DFT results

Calculations on a neutral Y antisite on the Sc site (Y$_\text{Sc}$) (site 2 of 2) in Al$_{2}$N$_{6}$Sc$_{3}$Y in No. 10 (24-atom cell) with HISS yield a computed widest gap near the Fermi level of 1.890 eV and a computed gap between filled and empty levels of 1.890 eV.
Calculations on Ga2AlN3 in Pm with r2SCANh yield a computed widest gap near the Fermi level of 3.607 eV and a computed gap between filled and empty levels of 3.607 eV. Experimentally, Ga2AlN3 (alloy, P63mc) has a band gap of 4.09 eV (film, photoluminescence peak).
With r2SCAN+rVV10, we obtain for Al substituting for B in AgBC4N4 in P-43m (1 in 4) a computed widest gap near the Fermi level of 4.255 eV and a computed gap between filled and empty levels of 4.255 eV.
Calculations on As at the Te position (As$_\text{Te}$) in CdS$_{2}$Te$_{2}$Zn$_{3}$ in No. 115 (1 in 8) with OFR2 yield a computed widest gap near the Fermi level of 0.831 eV and a computed gap between filled and empty levels of 0.000 eV.
With PBEsol+D3(BJ), we obtain for I at the S position (I$_\text{S}$) (site 2 of 2) in 4H-tin disulfide (1 in 16) a computed widest gap near the Fermi level of 1.074 eV and a computed gap between filled and empty levels of 0.000 eV. Experimentally, undoped SnS2 (4-layer polytype, P63mc) has a band gap of 2.22 eV (optical absorption).
Calculations on S at the O position (S$_\text{O}$) (3-fold site) in AlO$_{6}$ScY$_{2}$ in No. 12 (1 in 36) with PBEsol yield a computed widest gap near the Fermi level of 3.872 eV and a computed gap between filled and empty levels of 3.872 eV.
Calculations on Ga at the Cd position (Ga$_\text{Cd}$) in CdKNaS$_{4}$Sn in No. 82 (1 in 4) with r2SCAN+D3(BJ)-ATM yield a computed widest gap near the Fermi level of 2.343 eV and a computed gap between filled and empty levels of 0.000 eV.
With vdW-DF-cx, we obtain for Ni substituting for Al in ZnAl2Te4 in P-42m (1 in 8) (remark: doubtful: the moment doesn't fit the electron count, so bands are partly filled on this k-mesh) a computed widest gap near the Fermi level of 1.025 eV and a computed gap between filled and empty levels of 0.000 eV.
Calculations on a neutral vacancy on the In sublattice (V$_\text{In}$) (site 4 of 5) in As$_{7}$GaIn$_{7}$Sb in No. 8 (32-atom cell) with HSE06 (remark: doubtful: a missing or small moment may come from starting with too little spin, or none) yield a computed widest gap near the Fermi level of 0.227 eV and a computed gap between filled and empty levels of 0.000 eV.
Calculations on Sn at the Si position (Sn$_\text{Si}$) in silicon monotelluride in No. 36 (1 in 24) with r2SCAN+D3(BJ) yield a computed widest gap near the Fermi level of 0.620 eV and a computed gap between filled and empty levels of 0.620 eV. In experiments on undoped SiTe (amorphous), the optical gap is 1.24 eV (mobility edge to mobility edge transition, pump-probe reflectivity).
Calculations on Cl$_{6}$In$_{2}$MnPb in No. 148 with revPBE0 yield a computed widest gap near the Fermi level of 4.258 eV, a computed gap between filled and empty levels of 4.258 eV and a largest spin moment on one atom of 4.570 μB.
Calculations on digallium pentatelluride in No. 87 with revM11 yield a computed widest gap near the Fermi level of 5.612 eV and a computed gap between filled and empty levels of 5.612 eV. As measured, Ga2Te5 (I4/m) has a smallest direct gap of 1.36 eV (film, optical absorption corrected for scattering).
With r²SCAN, we obtain for Lu at the Ca position (Lu$_\text{Ca}$) (site 2 of 3) in Ca$_{3}$Gd$_{4}$O$_{9}$ in No. 146 (1 in 6) (remark: doubtful: this method may have relaxed the cell to another structure than the given one) a computed widest gap near the Fermi level of 2.821 eV and a computed gap between filled and empty levels of 0.278 eV.
Calculations on Mg$_{3}$MnO$_{4}$ in No. 65 with WC yield a computed widest gap near the Fermi level of 1.532 eV and a computed gap between filled and empty levels of 1.532 eV.
Calculations on CdSe$_{4}$TeZn$_{4}$ in No. 8 with HSE06 yield a computed widest gap near the Fermi level of 0.670 eV and a computed gap between filled and empty levels of 0.670 eV.
With r²SCAN, we obtain for La4N2Se3 in C2/c a computed widest gap near the Fermi level of 1.932 eV and a computed gap between filled and empty levels of 1.932 eV.